First-principles data

PET-MAD-S 1.6 (machine-learned potential) predicts that Au2AgSb2 [I4/mmm] has a volume of 23 Å³/atom.
PET-OMat-S (machine-learned potential) predicts that PtCo3Fe2 [Cmmm] ((001) biaxial strain, ε = -1%) has a volume of 12 Å³/atom.
PET-OMat-S (machine-learned potential) predicts that Mo2WTa2 [Fmmm] ((001) biaxial strain, ε = +3%) has a volume of 17 Å³/atom.
MACE-MPA-0 (machine-learned potential) predicts that SnMn3C [R-3m] (remark: doubtful) has a volume of 12 Å³/atom.
PBE gives PdGeAs [F-43m] a volume of 19 Å³/atom.
PBEsol predicts that Sc2O2S [P6_3/mmc] (under uniaxial strain of +0.5% in the [1-100] direction) has a volume of 13 Å³/atom. Experiment gives unstrained Sc2O2S (P63/mmc) a volume of 13.43 Å³/atom (diffraction).
PBE gives InB2P3 [R3] (-1% biaxial strain in the (11-20) plane) a volume of 16 Å³/atom.
LDA gives Ga2AlSb3 [Imm2] a volume of 28 Å³/atom.
PBEsol gives SnGeTe2 [Cm] ((100) biaxial strain, ε = -1%) a volume of 28 Å³/atom.
SevenNet-l3i5 (machine-learned potential) gives AlInCdO4 [R3m] a volume of 13 Å³/atom.
PBE predicts that Ba2TiSnO6 [Pmm2] has a volume of 14 Å³/atom.
LDA predicts that AlCuPt2 [P4/mmm] (under uniaxial strain of -1.5% in the [110] direction) has a volume of 13 Å³/atom.
LDA gives NiIrSi2 [Pmn2_1] a volume of 13 Å³/atom.
PBE gives Ta2O5 [Pmm2] (under uniaxial strain of -1.5% in the [100] direction) a volume of 13 Å³/atom. Measurements on unstrained Ta2O5 (Pmmm) find a volume of 12.73 Å³/atom (diffraction).
LDA gives Cd2SSe [P3m1] a volume of 26 Å³/atom.
MACE-MPA-0 (machine-learned potential) gives bixbyite Al2O3 a volume of 9 Å³/atom. Experimentally, Al2O3 (R-3c) has a volume of 8.50 Å³/atom (diffraction).
PET-OMAD-S+D3(BJ) (machine-learned potential) gives MoW3Se8 [Pmm2] a volume of 19 Å³/atom.
PBEsol predicts that Ga2NP [P3m1] (at a pressure of 5 GPa) has a volume of 15 Å³/atom.
PBEsol predicts that CuLiAg2Lu4S8 [Cm] ((001) biaxial strain, ε = -0.75%) has a volume of 20 Å³/atom.
EAM (force field) gives AlAgCo2 [P-6m2] a volume of 14 Å³/atom.
r²SCAN predicts that Sn2SiGeTe8 [Pmmm] has a volume of 33 Å³/atom.
PBEsol gives VPtGeSi [Pm] ((001) biaxial strain, ε = -1.5%) a volume of 15 Å³/atom.
SevenNet-l3i5 (machine-learned potential) predicts that Ru2CaSrO6 [I-42m] (under uniaxial strain of +3% in the [100] direction) has a volume of 12 Å³/atom.
PBEsol predicts that Mg2CdZnTe4 [Pm] has a volume of 32 Å³/atom.